When ZrS2 [R-3m, #166] is calculated with r2SCAN+D3(BJ), the lowest optical-branch frequency at the BZ center (negative for an imaginary mode) is 161.5 1/cm.

When YPd2Al [P6_3/mmc, #194] is calculated with HSE12, the lowest optical-branch frequency at the BZ center (negative for an imaginary mode) is 73.50 1/cm.

When CdHg2ZnTe4 [P-4m2] (-1% biaxial strain in the (110) plane) is calculated with Stillinger-Weber (force field) (remark: without LO-TO splitting), the highest-frequency Γ mode without LO–TO splitting is 258 1/cm.

When hcp Ag (biaxial ε∥ = -1%, (11-20) plane) is calculated with HSEsol, the cell volume per atom is 16.8 Å³/atom. When unstrained Ag (P63/mmc) is measured, the volume is 17.81 Å³/atom (diffraction).

We ran PBEsol on CoPt2Pd2 [I4mm, #107] and found that its bulk modulus B0 is 239 GPa.

When MoCu4 [I4/mmm, #139] is calculated with r2SCAN, the ρ0λ along c is 17.03 10⁻¹⁶ Ω m².

When ScPdGaAl4 [P4/mmm, #123] is calculated with PET-MAD-S 1.6 (machine-learned potential), the stiffness matrix element C44 is 51.35 GPa, the Poisson's ratio (Voigt–Reuss–Hill average) is 0.246, the polycrystalline longitudinal sound velocity is 5.876 km s⁻¹, the isotropic aggregate VS is 3.408 km s⁻¹ and the Debye temperature ΘD from the average sound velocity is 437.8 K.

We ran r2SCAN on CaIn2PbI5Br [P1, #1] and found that its ρ is 4.525 g/cm^3, its mean NN distance is 3.134 Å, its a-axis length is 8.322 Å, its lattice constant b is 8.412 Å, its c-axis length is 8.513 Å and its average distance from Br to its 4 nearest neighbors is 3.193 Å.

We ran PBEsol on HSE06 bands + spin-orbit coupling on ordered Si0.5Sn0.5 [Imm2, #44] (at 1 GPa) and found that its isotropically averaged hole mobility (T = 300 K) is 2981 cm² V⁻¹ s⁻¹.

When BaSrBiVO6 [R3] is calculated with TASK (remark: doubtful), the conduction-band effective mass is 3.59 m₀.

We ran PET-OMat-S (machine-learned potential) on IrNiCu2 [Pmm2, #25] and found that its Hill shear modulus is 69.91 GPa, its Young's modulus (Voigt–Reuss–Hill average) is 186.8 GPa, its Poisson's ratio (Voigt–Reuss–Hill average) is 0.336, its polycrystalline longitudinal sound velocity is 4.724 km s⁻¹, its isotropic aggregate VS is 2.349 km s⁻¹ and its Debye temperature ΘD from the average sound velocity is 339.2 K.

When Al2Ga2P2AsSb [Pmm2] is calculated with LDA, the cell volume per atom is 22.3 Å³/atom.